r²SCAN gives RuIr3Rh4Mn4Si4 (#215) a volume of 13.2 Å³ per atom. PET-OMat-S (machine-learned potential) predicts that TiK2N2 (#164) ((0001) biaxial strain, ε = -1.2%) has a volume of 18.6 Å³ per atom. PET-OMat-S (machine-learned potential) gives Ag3Cl5 (#12) (ε_[010] = +3%, uniaxial) a volume of 27.7 Å³ per atom. r²SCAN gives Ir6Mn3CrNb2 (#12) (remark: doubtful: it relaxed to a cell whose proportions differ from the given one's by over 8%) a volume of 14.7 Å³ per atom. GGA-PBEsol predicts that Ni8IrCoNb2 (#115) (ε_[100] = -1.6%, uniaxial) has a volume of 11.6 Å³ per atom. GGA-PBEsol predicts that NiPt2Co3Pd2 (#119) ((100) biaxial strain, ε = -0.75%) has a volume of 12.7 Å³ per atom. r²SCAN predicts that Al3AuIn3Ge2 (#189) ((10-10) biaxial strain, ε = +1.2%) has a volume of 20.3 Å³ per atom. GGA-PBEsol gives Ti7C2N5 (C2/m) (at 4 GPa) a volume of 9.3 Å³ per atom. SevenNet-0 (machine-learned potential) gives Ir3MnLa2P4 (#115) a volume of 17.3 Å³ per atom. PET-MAD-S 1.6 (machine-learned potential) predicts that Cd5BeTe6 (#156) ((11-20) biaxial strain, ε = +1.2%) has a volume of 33.5 Å³ per atom. rVV10 gives C16H11BrO (#14) (P = 1.5 GPa) a volume of 9.4 Å³ per atom. As measured, C16H11BrO (P21/c) at ambient pressure has a volume of 10.64 Å³/atom (153 K, diffraction). rev-vdW-DF2 gives AgNCO (#63) (P = 8 GPa) a volume of 12.1 Å³ per atom. r²SCAN predicts that Ni2SiGe (Fm-3m) (at 4 GPa) has a volume of 11.5 Å³ per atom. PET-OMat-S (machine-learned potential) predicts that CrWSi3C5 (#156) has a volume of 11.2 Å³ per atom. PET-OMAD-S (machine-learned potential) predicts that AlNiLa (#189) ((0001) biaxial strain, ε = +0.8%) has a volume of 19.4 Å³ per atom. SOGGA predicts that Cd2Hg3S5 (R3m) (+1.2% uniaxial strain along [1-100]) has a volume of 25.0 Å³ per atom. r2SCAN+D3(BJ) predicts that alpha-Bi2SeO5 has a volume of 15.8 Å³ per atom. In the lab, Bi2SeO5 (Aem2) shows a volume of 15.91 Å³/atom (293 K, diffraction). CHGNet 0.3.0 (machine-learned potential) gives GaW3C2 (#194) (P = 12 GPa) a volume of 11.8 Å³ per atom. LDA predicts that AlInCaSe4 (#82) (remark: doubtful: it relaxed to a cell whose proportions differ from the given one's by over 8%) has a volume of 26.1 Å³ per atom. N12 predicts that Zn4GeTeSe4 (#87) has a volume of 19.8 Å³ per atom. EAM (force field) gives Al6CoWMo (#3) a volume of 16.6 Å³ per atom. GGA-PBEsol predicts that NaGeBi (#186) has a volume of 29.2 Å³ per atom. PET-OMAD-S (machine-learned potential) predicts that SnCd2SiAs4 (#40) has a volume of 25.9 Å³ per atom. GGA-PBEsol gives SnInAu2 (#59) (initial space group P21/m) a volume of 22.1 Å³ per atom.